Simulation summary

| crystal | symmetry | case | experiment | method | volume per atom [Å³/atom] |
|---|---|---|---|---|---|
| PbTa2O6 | Pmma | - | - | DFT-r2SCAN | 14.4 |
| lithium hexafluorostannate | No. 150 | +2% biaxial strain in the (10-10) plane | - | MACE-MPA-0 (machine-learned potential) | 12.6 |
| intermetallic VCuCd2 | No. 123 | - | - | DFT-r2SCAN | 17.2 |
| intermetallic TiPtIn | No. 194 | - | - | DFT-PBEsol | 17.0 |
| hafnium oxysulfide | No. 198 | +3% uniaxial strain along [001] | - | PET-OMat-S (machine-learned potential) | 15.5 |
| intermetallic W3Co2Al3 | No. 189 | +1.2% biaxial strain in the (11-20) plane | - | r²SCAN+SOC | 14.4 |
| L12 AgCu3 | No. 221 | - | - | SevenNet-l3i5 (machine-learned potential) | 13.4 |
| calcium platinum rhodium silicide (Ca2PtRhSi2) | No. 11 | +1.5% biaxial strain in the (001) plane | - | DFT-PBEsol | 19.7 |
| Ba2Cu3 | R-3m | - | - | DFT-PBEsol | 27.2 |
| hafnium titanium nickel silicide (HfTi2NiSi4) | No. 6 | - | - | MACE-MPA-0 (machine-learned potential) | 14.6 |
| Pb4SSeTe2 | No. 123 | - | - | DFT-PBEsol | 30.4 |
| lanthanum yttrium scandium oxide (La2YScO6) | No. 14 | -0.8% biaxial strain in the (001) plane | - | DFT-PBEsol | 13.9 |
| HfPtGe | P-62m | - | - | vdW-DF2 | 18.7 |
| intermetallic Rh5Pt | No. 65 | - | - | DFT-PBEsol | 13.7 |
| LiLuNiPb | F-43m | +0.5% biaxial strain in the (001) plane | - | DFT-HSE06 | 17.5 |
| mercury cadmium telluride (Hg2Cd3Te5) | No. 160 | - | - | DFT-r2SCAN | 35.4 |
| niobium chromium aluminum carbide (NbCr3Al2C2) | No. 156 | - | - | DFT-r2SCAN | 11.8 |
| TlInCuCl2Br2 | No. 63 | - | - | WC | 25.6 |
| C22H16N2 | P21/c | at 1 GPa | C22H16N2 (P21/c) at ambient pressure: volume = 10.29 Å³/atom (120 K, diffraction) | PET-OMAD-S+D3(BJ) (machine-learned potential) | 8.8 |
| nickel magnesium arsenide (NiMgAs) | No. 216 | - | - | DFT-HSE06 | 15.6 |
| strontium rhodium platinum silicide (Sr2RhPt3Si4) | No. 115 | - | - | DFT-PBEsol | 17.7 |
| copper gallium aluminum oxide (Cu2GaAlO4) | No. 164 | - | - | optB88-vdW | 10.7 |
| β-brass (CuZn) | Pm-3m | - | volume = 12.77 Å³/atom (diffraction) | DFT-r2SCAN | 12.5 |
| intermetallic Ag7Ni3 | No. 12 | - | - | MACE-MPA-0 (machine-learned potential) | 15.9 |